Q: What does PBE give for IrPtO4 (space group Cmmm)?
A: The average DOS within approximately ±0.2 eV of the Fermi level is 0.698 states/eV per atom.

Task: estimate the LDA result for a sheet of 1T-PtSe2 (space group P-3m1) (4 layers) (remark: doubtful).
Answer: average DOS within approximately ±0.2 eV of the Fermi level 0.209 states/eV per atom

Q: What does r²SCAN give for Ag$_3$Pt (space group Pm-3m, #221)?
A: The average DOS within approximately ±0.4 eV of the Fermi level is 0.259 states/eV per atom, the Voigt–Reuss–Hill shear modulus is 38.71 GPa, the polycrystalline Young's modulus (Hill) is 106.1 GPa, the ΔE$_{mix}$ vs. Fm-3m Pt and Fm-3m Ag is -15.71 meV atom⁻¹, the Hill-averaged Poisson ratio is 0.371 and the aggregate compressional wave velocity V$_P$ is 3.822 km s⁻¹.

Q: What does PBEsol give for In incorporated on the Si sublattice (In$_\text{Si}$) in 2H-SiC (-0.75% biaxial strain in the (0001) plane, 1/18 doping)?
A: The calculated largest gap near E$_F$ is 1.795 eV and the calculated E$_{LUMO}$ − E$_{HOMO}$ is 0.000 eV.
When undoped SiC (2H, P63mc) is measured, the band gap is 3.2 eV.

Q: What does PBE+D3(BJ) give for the neutral O vacancy (V$_\text{O}$) in α-SnO (32-atom simulation cell)?
A: The average DOS within approximately ±0.4 eV of the Fermi level is 0.056 states/eV per atom.

Task: estimate the GLLB-SC result for ordered Hf$_{0.5}$Ti$_{0.5}$NCl (space group Pmm2, #25).
Answer: calculated smallest direct gap 2.120 eV

Task: estimate the PBEsol result for the (010) surface of Zr6CN5 (space group Cmmm) (6.9 Å film).
Answer: average DOS within approximately ±0.2 eV of the Fermi level 0.253 states/eV per atom

Q: What does MACE-MPA-0 (machine-learned potential) give for ilmenite-type LiNbO3 (space group R-3)?
A: The V/N is 11.7 Å3/atom.
In the lab, LiNbO3 (R-3) shows a volume of 11.26 Å³/atom (diffraction).